According to SOGGA, Zr₄P₃O (space group Cmmm) has a mean atomic volume of 16.3 Å3/atom.
According to BEEF-vdW, Cu₂HfSSe₂ (space group C2/m) (-1.2% axial strain in the [010] direction) has an E_strain of 0.873 meV/atom and a uniaxial stress (tension positive) of -1.058 GPa.
At the LAK level, HfZr2NbO8 (space group I4/mmm) (remark: doubtful: a missing or small moment may come from starting with too little spin, or none) shows an average DOS within approximately ±0.4 eV of the Fermi level of 0.403 states/eV per atom.
At the PBEsol+DMFT level, MnCoBi3 (space group Cmmm) (+3.6% shear strain between [001] and [010]) shows a largest long-lived d-shell local moment in the paramagnetic state of 3.744 μB and a maximum equal-time d-shell moment of 3.851 μB.
According to HSE06, V3Mo3Si2 (space group R32) has an average DOS within approximately ±0.2 eV of the Fermi level of 0.281 states/eV per atom.
At the r2SCAN+rVV10 level, SiSb₄Te₇ (space group P3̄m1) shows a VRH shear modulus G of 22.23 GPa, a modulus of elasticity (Hill average) of 54.17 GPa, an elastic constant C11 of 81.68 GPa, an elastic constant C12 of 18.49 GPa and an elastic constant C13 of 18.46 GPa.
At the MACE-MPA-0 (machine-learned potential) level, Ge₂Si₇C (space group Imm2) shows a B0 of 86 GPa.
At the EAM (force field) level, Ti₃Mo₄ (space group I4/mmm) (+0.8% (001) biaxial strain) shows an E_strain of 1.831 meV/atom and an average in-plane stress (tensile positive) of 2.261 GPa.
According to SG4, MgScBi (space group P4/nmm) has an average DOS within approximately ±0.2 eV of the Fermi level of 0.893 states/eV per atom, a VRH shear modulus G of 20.60 GPa, a modulus of elasticity (Hill average) of 54.08 GPa, an elastic constant C11 of 77.27 GPa, an elastic constant C12 of 14.93 GPa and an elastic constant C13 of 40.13 GPa.
According to LAK, MgLa2VO6 (space group R-3) has a magnetization M of 0.10 μ_B/atom.
According to PBEsol+DMFT, ordered Sr₀.₅Ca₀.₅NbO₃ (space group Pmn2₁) (+2.25% axial strain in the [010] direction) has a calculated band-gap energy of 0.00 eV.
At the PBEsol level, CsAgSe (space group Cmcm) (remark: doubtful) shows a me* of 0.38 m₀.
At the r2SCAN+D3(BJ) level, C5H8F4N2O (space group C2/c) (at 0.5 GPa) shows a unit cell dimension a of 9.979 Å, a b of 10.46 Å, a c lattice constant of 6.696 Å, a ρ of 1.866 g/cc, an average nearest-neighbor distance ⟨dNN⟩ of 1.228 Å and a d_min(C–first shell) of 1.090 Å. When C5H8F4N2O (C2/c) is measured, a = 10.33, b = 10.607, c = 6.864 Å (93 K, on the paper's own axes).
According to r2SCAN, YZnSn (space group P6₃/mmc) ((0001) biaxial strain, ε∥ = +1%, ε⊥ = 0) has an average DOS within approximately ±0.2 eV of the Fermi level of 0.453 states/eV per atom, an E_strain of 2.761 meV/atom and an average in-plane stress (tensile positive) of 1.812 GPa.
According to BEEF-vdW, LaCuSb (space group P6₃/mmc) has a mean atomic volume of 25.4 Å3/atom.
At the PBEsol level, Sc₄ZrAg (space group P4/mmm) (+1.6% (001) biaxial strain) shows a mean atomic volume of 22.3 Å3/atom.